Computed values

Within PET-MAD-S 1.6 (machine-learned potential), Ga2AgAsSe2 [I-4m2] is found to have a V/N of 24 A^3/atom.
CdK2GeSe4 [I-42m] was studied in r²SCAN+D3(BJ), where its V/N equals 27 A^3/atom.
Within SevenNet-0 (machine-learned potential), Al5Ni4Ta [P4/mmm] is found to have a V/N of 13 A^3/atom.
Within PET-OMat-S (machine-learned potential), BaNaAs [P4/nmm] is found to have a V/N of 31 A^3/atom.
Within hybrid DFT (HSE06), Al3YO6 [R3] (ε_[0001] = +0.75%, uniaxial) is found to have a V/N of 10 A^3/atom.
Within GAM, Hg2STe [P3m1] is found to have a V/N of 34 A^3/atom.
Within DFT (r2SCAN), Ca3Sn2PbTe6 [C2/m] (-0.5% biaxial strain in the (001) plane) is found to have a V/N of 33 A^3/atom.
Sn2Pb2Te3Se [Cm] was studied in hybrid DFT (HSE06), where its V/N equals 32 A^3/atom.
Li3FrS2 [P-3m1] (ε_biax = -2% in the (10-10) plane) was studied in r²SCAN+D4+SOC, where its V/N equals 32 A^3/atom.
Mg3Sc [P63/mmc] was studied in PET-MAD-S 1.6 (machine-learned potential), where its V/N equals 23 A^3/atom.
Zn3Pt3Zr2Hf [Amm2] was studied in PET-OMAD-S (machine-learned potential), where its V/N equals 17 A^3/atom.
Within vdW-DF3-opt1, TlSe-type GaInTe2 [I4/mcm] is found to have a V/N of 29 A^3/atom.
Within AM05, Hg4PbSe2Te3 [R3m] is found to have a V/N of 35 A^3/atom.
Al4IrRh3 [P4/mmm] was studied in BEEF-vdW, where its V/N equals 14 A^3/atom.
Experimentally, unstrained Cu3N (Pm-3m) has a volume of 13.87 Å³/atom (diffraction). Within DFT (r2SCAN), anti-ReO3 Cu3N (ε_[111] = -1.5%, uniaxial) is found to have a V/N of 14 A^3/atom.
Within MACE-MPA-0 (machine-learned potential), SnGe [P-3m1] (at 2 GPa) is found to have a V/N of 28 A^3/atom.
YScIn2N4 [R3m] was studied in DFT-PBEsol, where its V/N equals 13 A^3/atom.
In the lab, Pt2CoCr (P4/mmm) shows a volume of 13.66 Å³/atom (diffraction). Pt2CoCr [P4/mmm] was studied in MS-PBEl, where its V/N equals 14 A^3/atom.
Within PET-MAD-S 1.6+D3(BJ) (machine-learned potential), Cs3At2IBr3Cl3 [Cm] is found to have a V/N of 38 A^3/atom.
AlGaAsSb [Pmm2] (at p = 1.5 GPa) was studied in GAM, where its V/N equals 27 A^3/atom.
Within r²SCAN50, Cd8S6SeTe [R3m] (ε_[0001] = -2%, uniaxial) is found to have a V/N of 26 A^3/atom.
Within MACE-MPA-0 (machine-learned potential), AlIn2Y2N5 [R-3m] is found to have a V/N of 13 A^3/atom.
Within PET-MAD-S 1.6 (machine-learned potential), Al3GaInAs5 [Imm2] is found to have a V/N of 24 A^3/atom.
Within DFT-PBEsol, CdAs2 [I4_122] (ε_[001] = -0.8%, uniaxial) is found to have a V/N of 25 A^3/atom.